Simulation summary

Compound & Symmetry & System & Method & Remark & Result & measured \\
\hline
Ag3CuAl4Te8 & P-4 & - & PET-OMat-S+D3(BJ) (machine-learned potential) & - & atomic volume 29.2 A^3/atom & - \\
Ti$_{2}$PtAl$_{3}$ intermetallic & P6$_{3}$/mmc, No. 194 & - & PBEsol & - & D(E) averaged from about 0.4 eV below to about 0.4 eV above E$_{F}$ 0.966 states/eV per atom; spin polarisation near the Fermi level -1.21 %; largest local spin magnetic moment μ$_{spin}$ 0.087 Bohr magnetons & - \\
VPO$_{5}$ & C2/c, No. 15 & - & r2SCAN & - & ρ 3.437 g cm⁻³; mean NN distance 1.604 angstrom; cell parameter a 7.154 angstrom; b 7.166 angstrom; lattice constant c 6.984 angstrom; conventional unit-cell parameter β 119.1 ° & - \\
ZnIrBa$_2$O$_6$ & Fm$\bar{3}$m, No. 225 & - & MACE-MPA-0 (machine-learned potential) & - & polycrystalline longitudinal sound velocity 4.780 km/s; polycrystalline transverse sound velocity 2.391 km/s; θ$_{D}$ from the mean sound velocity 331.9 K & - \\
Ag & Fm-3m & - & MACE-MPA-0 (machine-learned potential) & - & atomic volume 18.0 A^3/atom & volume 16.87 Å³/atom (diffraction) \\
TiCo intermetallic & Pm$\bar{3}$m, No. 221 & -3.6% strain applied along the [111] axis & r2SCAN & doubtful & largest local spin magnetic moment μ$_{spin}$ 1.364 Bohr magnetons & - \\
Al$_{8}$P$_{4}$As$_{3}$Sb & P3m1, No. 156 & - & PBEsol & - & atomic volume 22.4 A^3/atom & - \\
HfZrMoTiO8 & P222 & +1.6% uniaxial strain along [010], other dimensions held & mTASK & - & largest local spin magnetic moment μ$_{spin}$ 1.775 Bohr magnetons & - \\
Zr$_{4}$GaB (zirconium gallium boride) & P4/mcc, No. 124 & - & r2SCAN & - & atomic volume 18.4 A^3/atom & - \\
FeBr$_{3}$ (iron bromide) & R$\bar{3}$, No. 148 & pressure: 0.5 GPa & rVV10 & - & largest local spin magnetic moment μ$_{spin}$ 3.648 Bohr magnetons & FeBr3 (R-3) at ambient pressure: ordered moment 4.9 μB (single crystal, for Fe, 4.8 K, single-crystal neutron diffraction) \\
Ga$_{3}$B$_{4}$N$_{4}$P$_{3}$ & R3m, No. 160 & pressure: 1.5 GPa & SCAN+rVV10 & - & D(E) averaged from about 0.4 eV below to about 0.4 eV above E$_{F}$ 0.089 states/eV per atom & - \\
Ti$_{2}$I$_{3}$Br$_{3}$ & Amm2, No. 38 & - & PBEsol & - & D(E) averaged from about 0.2 eV below to about 0.2 eV above E$_{F}$ 0.794 states/eV per atom & - \\
Mg3AlSn4 & Pmmm & - & PET-MAD-S 1.6 (machine-learned potential) & - & G$_{H}$ 11.82 GPa; polycrystalline Young's modulus (Hill) 32.68 GPa; Poisson's ratio (Voigt–Reuss–Hill average) 0.383; polycrystalline longitudinal sound velocity 3.446 km/s; polycrystalline transverse sound velocity 1.502 km/s; θ$_{D}$ from the mean sound velocity 178.2 K & - \\
In$_{2}$Al$_{4}$As$_{3}$P$_{3}$ & P3m1, No. 156 & ε$_{biax}$ = +1.5% in the (0001) plane, all other strains zero & HSE06 & - & calculated band gap 1.61 eV & - \\
Mg$_{3}$CdO$_{4}$ (magnesium cadmium oxide) & R$\bar{3}$m, No. 166 & - & MS1 & doubtful: it includes the strain energy of another functional's geometry & heat of formation -2.35 eV/atom & - \\
Zr$_{2}$Ir$_{2}$SnAl intermetallic & P$\bar{6}$m2, No. 187 & - & r2SCAN & - & ρ 11.11 g cm⁻³; mean NN distance 2.717 angstrom; cell parameter a 4.596 angstrom; lattice constant c 5.822 angstrom; Sn-site bond length averaged over the 11 nearest neighbours 2.913 angstrom & - \\
C$_{10}$H$_{12}$N$_{2}$O$_{8}$Se$_{2}$ & P$\bar{1}$, No. 2 & - & LDA & doubtful: it includes the strain energy of another functional's geometry & heat of formation -0.34 eV/atom & - \\
C$_{4}$H$_{10}$Cl$_{2}$N$_{6}$O$_{4}$Zn & P2$_{1}$/c, No. 14 & pressure: 8 GPa & DD-RSH-CAM & - & calculated E$_{g}$^dir 8.208 eV & - \\
Cs$_{2}$O (cesium oxide) & R$\bar{3}$m, No. 166 & - & PBEsol & - & heat of formation -1.08 eV/atom & Cs2O (hexagonal, R-3m): formation enthalpy -346 kJ/mol (298 K) \\
WMo$_{2}$CrC$_{4}$ (tungsten molybdenum chromium carbide) & Pmm2, No. 25 & ordered Pmm2 structure with 22% unlike-atom pairs & SevenNet-l3i5 (machine-learned potential) & - & atomic volume 10.1 A^3/atom & - \\
OsCl$_{4}$ (osmium chloride) & Cmmm, No. 65 & ε$_{biax}$ = -1% in the (001) plane & evGW@r2SCAN & - & calculated band gap 2.92 eV & - \\
Ba$_{2}$SnWS$_{6}$ (barium tin tungsten sulfide) & Pmn2$_{1}$, No. 31 & - & AM05 & - & direction-averaged hole mass m$_{h}$ (harmonic mean) 0.940 m_e & - \\
Pb$_{3}$MgSe$_{4}$ (lead magnesium selenide) & R$\bar{3}$m, No. 166 & +1.5% strain applied along the [1$\bar{1}$00] axis & HSE06 & - & calculated band gap 0.79 eV & - \\
CuBS$_{2}$ & P2$_{1}$, No. 4 & +0.75% strain applied along the [001] axis & LDA & - & direction-averaged hole mass m$_{h}$ (harmonic mean) 1.611 m_e & - \\
CdCuAs (cadmium copper arsenide) & I4$_{1}$md, No. 109 & - & MACE-MPA-0 (machine-learned potential) & - & heat of formation 0.09 eV/atom & - \\
Y$_{2}$CoNi$_{3}$Si$_{4}$ (yttrium cobalt nickel silicide) & P$\bar{4}$m2, No. 115 & - & PET-OMat-S (machine-learned potential) & - & K$_{0}$ 138 GPa & - \\
Sc$_{2}$GeCl$_{2}$ & R$\bar{3}$m, No. 166 & - & vdW-DF3-opt2 & - & heat of formation -1.69 eV/atom & - \\
Ta$_{7}$Cu$_{6}$ intermetallic & R$\bar{3}$m, No. 166 & - & WC & - & D(E) averaged from about 0.4 eV below to about 0.4 eV above E$_{F}$ 0.770 states/eV per atom & - \\
PbMg$_{4}$S$_{3}$Se$_{2}$ & I4mm, No. 107 & - & r2SCAN & - & heat of formation -1.33 eV/atom & - \\
CdAl$_{4}$As$_{2}$P$_{2}$S & Pm, No. 6 & ε$_{biax}$ = +1.5% in the (001) plane, all other strains zero & r2SCAN & - & calculated band gap 1.84 eV & - \\
WIr$_{2}$Co intermetallic & P4/mmm, No. 123 & - & MACE-MPA-0 (machine-learned potential) & without LO-TO splitting & highest optical phonon frequency at Γ 198 cm⁻¹ & - \\
Cs$_{4}$AsI & Imma, No. 74 & - & PET-MAD-S 1.6 (machine-learned potential) & - & G$_{H}$ 2.61 GPa; polycrystalline Young's modulus (Hill) 7.09 GPa; highest Γ-point phonon frequency of the simulation cell 108.8 cm⁻¹; ΔE vs. R$\bar{3}$m order -2.536 meV/atom; Poisson's ratio (Voigt–Reuss–Hill average) 0.360; polycrystalline longitudinal sound velocity 1.855 km/s & - \\